Simulation summary

* Sr2Au3Pb (R-3m): HISS (remark: without LO-TO splitting) highest optical phonon frequency at Γ 133 cm-1
* Ta2Nb3 (Fmmm): HSEsol (remark: without LO-TO splitting) highest optical phonon frequency at Γ 168 cm-1
* CdZnSi₂As₄ (I4̄), (100) plane strained biaxially by +2%, remaining dimensions unchanged: PBE0 (remark: without LO-TO splitting) highest optical phonon frequency at Γ 383 cm-1
* AgCu2SbTe4 (I-42m), at 4 GPa: r²SCAN (remark: without LO-TO splitting) highest optical phonon frequency at Γ 200 cm-1
* GaGeTe (gallium germanium telluride) (C2/m), +2.25% axial strain in the [100] direction: DFT-LDA (remark: doubtful: differences from other cells or methods may come from unequal k-meshes, smearings or other settings; without LO-TO splitting) highest optical phonon frequency at Γ 294 cm-1 [measured: unstrained GaGeTe (alpha, trigonal layered, R-3m): highest zone-centre phonon = 296 cm⁻¹ (300 K, Raman scattering)]
* Ta3Nb2 (R-3m), on the lattice of Ta3Mo2: r²SCAN (remark: without LO-TO splitting) highest optical phonon frequency at Γ 205 cm-1
* Hf2MnRh (P4/mmm): r²SCAN (remark: without LO-TO splitting) highest optical phonon frequency at Γ 246 cm-1
* Hf₂V₃Co (R3̄m), +1% axial strain in the [112̄0] direction: r²SCAN (remark: without LO-TO splitting) highest optical phonon frequency at Γ 328 cm-1
* ZrTeH₂ (R3m): MACE-MPA-0 (machine-learned potential) (remark: without LO-TO splitting) highest optical phonon frequency at Γ 1084 cm-1
* ZnAl₄Sb₄S (R3m), [0001], [11̄00] shear strain component = +2.25%: r²SCAN (remark: without LO-TO splitting) highest optical phonon frequency at Γ 438 cm-1
* CsRbCa₂AsSb (P4mm): r2SCAN+D4 (remark: without LO-TO splitting) highest optical phonon frequency at Γ 211 cm-1
* LaScIn₂O₆ (R3̄), +1.6% axial strain in the [112̄0] direction: r²SCAN (remark: without LO-TO splitting) highest optical phonon frequency at Γ 586 cm-1
* MgHgTe₂ (P3m1), at a pressure of 4 GPa: GGA-PBEsol (remark: without LO-TO splitting) highest optical phonon frequency at Γ 281 cm-1
* ZrAu2 (I4/mmm): HSE (remark: without LO-TO splitting) highest optical phonon frequency at Γ 190 cm-1
* LaAu₄Zn (F4̄3m): r²SCAN (remark: without LO-TO splitting) highest optical phonon frequency at Γ 202 cm-1
* Ag₇Sn (Fm3̄m), (111) plane strained biaxially by +1.5%, remaining dimensions unchanged: HSE (remark: without LO-TO splitting) highest optical phonon frequency at Γ 149 cm-1